DFT results

Calculations on the (010) surface plane of PtNiGeSi in P2_1/m (7.1 Å film) with DFT-LDA (remark: doubtful: it includes the strain energy of another functional's geometry) yield a surface energy σ of 1.79 J m⁻².
In the lab, KMgSb (P4/nmm) shows a = 4.812, c = 8.202 Å (diffraction). Calculations on KMgSb in P4/nmm with DFT (PBE) yield an a of 4.842 Å, a cell parameter along the c axis of 8.342 Å, a density of 3.145 g/cc, a mean nearest-neighbour distance of 3.178 Å and a min. internuclear distance of 2.944 Å.
When the (110) surface of ZnSe (F-43m) is measured, the electron affinity is 4.12 eV ((110) face, photoemission ionisation energy minus band gap). With DFT (PBEsol), we obtain for the (110) surface plane of sphalerite zinc(II) selenide (12.0 Å film) a conduction band minimum below the vacuum level of 3.96 eV.
With PBE+D3, we obtain for a sheet of Ga2SeS in P3m1 (1 layer) (remark: doubtful) a CBM effective mass of 0.19 m₀.
Calculations on In3P2As in Pm with DFT (PBE) (remark: doubtful: the gap is so narrow that the bands may be inverted) yield a CBM effective mass of 0.02 m₀.
With WC, we obtain for the (11-20) surface of Al2AsSb in R3m (18.7 Å film) a conduction band minimum below the vacuum level of 4.30 eV.
Calculations on B2SbAs in R3m with r2SCAN meta-GGA yield an a of 3.560 Å and a cell parameter along the c axis of 34.87 Å.
Calculations on Bi_Sn (site 2 of 2) in MgZnSn2O6 in R3 (1 in 8) with DFT (PBEsol) yield a net μ_spin per cell of 0.926 μ_B and a highest spin magnetic moment among all atomic sites of 0.145 μ_B.
Calculations on the (110) surface of HfZrO4 in I41/a (7.1 Å film) with HSE06@PBE yield a calculated energy gap of 5.59 eV.
Calculations on a vanadium-for-Hf substitution in rock-salt hafnium monocarbide in Fm-3m (1 in 16) with DFT (PBE) yield an electronic DOS in a window of about ±0.4 eV centered on the Fermi energy of 0.189 states/eV per atom.
Calculations on an ultrathin sheet of ZnCl2 (zinc dichloride) in R-3m (4 layers) with rev-vdW-DF2 yield a VBM depth below vacuum of 7.94 eV.
Calculations on the (110) surface plane of Al2Ru in Fm-3m (12.2 Å film) with PET-MAD-S 1.6 (machine-learned potential) yield a surface energy σ of 1.41 J m⁻².
Calculations on the (10-10) surface plane of Fe2P-type Pt2Ge in P-62m (11.8 Å film) with DFT (PBEsol) yield a surface energy σ of 1.58 J m⁻².
Calculations on the (110) surface plane of CsTlClI in P4mm (10.5 Å film) with DFT (PBE) yield a surface energy σ of 0.07 J m⁻².
With PET-OMat-S (machine-learned potential), we obtain for N substituting for C (next to 1 Si) in HfSiC2 in P3m1 (1 in 16) a substitution energy E_sub of -2.80 eV.
With PET-OMat-S (machine-learned potential), we obtain for V_Pd^0 in Pd2Si (palladium silicide) in I4/mmm (under +1.5% of biaxial strain in the (001) plane, 24-atom cell, Si-rich) an E_form of 0.93 eV.